When Mg2Sn (Fm-3m) is measured, the shear modulus is 34.2 GPa (single crystal, isotropic average of measured single-crystal elastic constants), the C11 is 82 GPa, the C12 is 20.8 GPa and the C44 is 36.6 GPa. Within PBEsol, cubic Mg2Sn is found to have a density of states within about 0.2 eV of the Fermi energy of 0.080 states/eV per atom, a Voigt–Reuss–Hill shear modulus of 28.85 GPa, a Hill-averaged Young's modulus of 71.03 GPa, an elastic modulus C11 of 76.80 GPa, an elastic modulus C12 of 27.62 GPa and an elastic modulus C44 of 32.10 GPa.

Within PBEsol, Mn2Pd4SiGe in Amm2, #38 (alternating spin-up and spin-down (100) planes) is found to have a D_calc of 9.173 g/cm^3 and a mean nearest-neighbour (NN) spacing of 2.495 Å.

Within r²SCAN, Ir5GaAl4 in P4/mmm is found to have an elastic modulus C33 of 374.6 GPa, an elastic modulus C44 of 125.2 GPa, a Poisson's ratio (Hill) of 0.315, a polycrystalline longitudinal elastic wave velocity vl of 5.284 km s⁻¹, a speed of sound (shear waves, polycrystal) of 2.747 km s⁻¹ and a ΘD (elastic) of 384.4 K.

LiO (lithium oxide) in P6_3/mmc, #194 (starting prototype: wurtzite) was studied in PBEsol+D3(BJ) (remark: doubtful: it includes the strain energy of another functional's geometry), where its relative total energy (P63/mmc phase taken as zero) equals 591.4 meV/atom.

Sc3CP in Cmcm, #63 was studied in PET-OMAD-S (machine-learned potential), where its bulk modulus B equals 106 GPa.

Within PBEsol, stannite Cu2CdGeSe4 in I-42m (+2.4% uniaxial strain along [110], other dimensions held) is found to have a strain energy per atom of 3.724 meV/atom and a uniaxial stress σ (positive in tension) of 2.508 GPa.

Within PBEsol+DMFT, hexagonal Mn3Ge in P6_3/mmc, #194 is found to have a maximum long-time d-shell magnetic moment in the paramagnetic phase of 3.104 μ_B and a largest unscreened (instantaneous) d-shell local moment of 3.380 μ_B.

Within LDA, SrPbTeO6 in P312 is found to have a conduction-band effective mass of 0.40 m0.

Within r2SCAN+D3(BJ), CSe2 in P4_2/mnm, #136 (under 1 GPa pressure) (remark: doubtful) is found to have a conduction-band effective mass of 0.81 m0.

LuCuO2 (lutetium copper oxide) in R-3m, #166 was studied in HSE12s, where its computed direct gap Eg,dir equals 4.334 eV.

Within r2SCAN+rVV10, Sc2InAlN4 (scandium indium aluminum nitride) in Cm, #8 (remark: doubtful: it includes the strain energy of another functional's geometry) is found to have a formation energy from the elements of -1.43 eV/atom.

Within r²SCAN, PbSnMgTe3 (lead tin magnesium telluride) in C2, #5 is found to have an atomic volume of 31.4 Å³ per atom.